Formula  Space group  System  Method  Remark  Result  lab value
GaInSeS  P-6m2  -  HSE  -  calculated energy band gap 1.62 eV  -
Pd5H4  I4/m  -  r²SCAN  -  ΔE_f -0.07 eV per atom  -
ReUB4  Cmmm  -  r²SCAN  -  ΔE_f -0.58 eV per atom  -
Li13(PNO3)(PO4)3  Pm  -  r2SCAN+rVV10  -  ΔE_f -2.44 eV per atom  -
MoCrO6  C2  -  r2SCAN+rVV10  -  ΔE_f -1.79 eV per atom  -
wurtz-stannite CdCu2SiS4  -  -  r2SCAN+rVV10  -  calculated energy band gap 1.45 eV  band gap 2.45 eV (wurtz-stannite, 300 K, indirect)
Ir2BaP2  P3121  -  r²SCAN  -  ΔE_f -0.74 eV per atom  -
CuTlSe2  I-42d  -  r2SCAN+rVV10  -  volume 25.2 Å^3/atom  volume 24.81 Å³/atom (diffraction)
AlCsSiO4  F-43m  -  r²SCAN  -  volume 16.8 Å^3/atom  AlCsSiO4 (Pna21): volume 16.22 Å³/atom (diffraction)
AuBaGe  P-6m2  -  r²SCAN  -  r2SCAN resistivity of a square wire of width 8 nm at 300 K 60.0 micro-ohm cm  -
NaFr2AsI6  Fm-3m  -  r2SCAN+rVV10  -  volume 42.0 Å^3/atom  -
CsCoTi2O6  P-31m  -  HSE  -  calculated minimum direct energy gap 4.31 eV  -
LiSbO2  C2/c  -  r²SCAN  -  optical dielectric constant calculated with r2SCAN 4.80  -
SnAgSr  P63/mmc  -  r2SCAN+rVV10  -  maximum local moment m_max 0.11 μB; saturation magnetization 0.06 T; absolute spin polarisation at the Fermi level 16 %; ferromagnetic stabilization energy relative to the lowest competing magnetic order 4 meV per magnetic atom  -
cadmium oxide  P42/mnm  -  r²SCAN  -  optical dielectric constant calculated with r2SCAN 7.49  CdO (Fm-3m): electronic permittivity 5.4
Zn2PN3  Cmc21  -  r2SCAN, harmonic  -  lowest Γ-point optical phonon frequency (r2SCAN, negative if imaginary) 131 1/cm; r2SCAN wavenumber of the highest optical mode at Γ excluding the non-analytical term 991 1/cm; r2SCAN frequency of the softest cell-doubling mode (imaginary shown as negative) 108 1/cm; r²SCAN minimum phonon frequency (negative if imaginary, otherwise set to 0) 0 1/cm; max. phonon freq. (r2SCAN) 1095 1/cm; r2SCAN phonon frequency averaged over all modes 467 1/cm  -
bismuth sulfide  P63mc  temperature: 300, bands: hse06, carriers: electrons, doping: 19  perturbation theory (r2SCAN)  -  ε_∞ (AMSET input) 11.3  -
tungsten trioxide  P4/nmm  -  r²SCAN  -  high-frequency dielectric constant 5.87  WO3 (P21/c): electronic permittivity 5 (300 K)
ZrH3  Pm-3n  -  r²SCAN  -  density 5.48 g cm⁻³; energy relative to the most stable decomposition products 72 meV per atom; cohesion energy 3.58 eV per atom; Fermi-level density of states 0.21 per eV per atom  -
Mg3Pt3Ge2Bi  I-4m2  -  r2SCAN, from the optical spectrum  -  free-carrier plasma energy 5.42 eV  -
Nb2O3I2Br2  C2  -  HSE  -  calculated minimum direct energy gap 1.63 eV  -
ZrCuLiS3  P21/m  -  r2SCAN+rVV10  without LO-TO splitting  highest-frequency Γ mode without LO–TO splitting 363 1/cm  -
BeTa2  I4/mcm  -  GGA-PBEsol  -  intrinsic coherence length ξ_0 136 nm; electron–phonon coupling constant times mean square phonon energy 361 meV²; superconducting gap variation over the Fermi surface 43 %; London penetration depth λ_L in the clean limit 57 nm; logarithmic average phonon frequency ω_log 15.1 meV  -
WTa2K2O9  P3m1  -  HSE  -  calculated minimum direct energy gap 3.58 eV; calculated electronic band gap E_g with SOC included 3.22 eV  -
Li4P  I41/amd  -  r²SCAN  -  volume 20.5 Å^3/atom  -
TlYb2Ge2  P4/mbm  -  GGA-PBEsol  -  full-QHA α_V/3 at 300 K (PBEsol) 21.6 ppm/K; degree of compensation of positive thermal expansion by NTE modes at T = 300 K, calculated with PBEsol 5 %; 0 K bulk modulus × (average linear CTE at 300 K)² from PBEsol 19.0 J/(m³ K²)  -
Li3TlF6  R3  -  r²SCAN  -  density 5.21 g cm⁻³; energy relative to the most stable decomposition products 39 meV per atom; cohesion energy 3.90 eV per atom  -
Ga2CsOF5  I41md  -  HSE  -  calculated minimum direct energy gap 5.14 eV; density 4.84 g cm⁻³; energy relative to the most stable decomposition products 37 meV per atom  -
Ga2CaAs2  R-3m  -  r²SCAN  -  calculated Kane parameter E_p for the transition across the lowest direct bandgap 2.58 eV  -
CeBiO6I  Pca21  -  r2SCAN+D4  without LO-TO splitting  highest-frequency Γ mode without LO–TO splitting 777 1/cm  -
CsCdScTe3  Cmcm  -  HSE  -  calculated minimum direct energy gap 1.81 eV  -
Bi-2201 (CuBi2Sr2O6)  I4/mmm  -  r²SCAN  -  optical transmission window width above the lowest-energy plasmon 0.71 eV; spectral bandwidth of optical hyperbolicity 0.79 eV; C* 9; color coordinate L* 51; a* (CIE 1976 L*a*b*) -5; b* value -7  -